- demicheleite-(Br) (BiSBr), geometry: r2SCAN-rVV10: r²SCANh computed band gap 2.79 eV [measured: optical gap = 1.96 eV (optical absorption)]
- B1 MnO: r²SCAN0 volume 10.8 Å³ per atom [measured: volume = 10.98 Å³/atom (diffraction)]
- Ruddlesden–Popper Sr3Ti2O7 (space group I4/mmm): optB86b-vdW energy of formation -3.34 eV per atom
- orthorhombic Ba3Gd2P4S16 (space group Pbcn): optB88-vdW spin moment of Gd 6.89 μB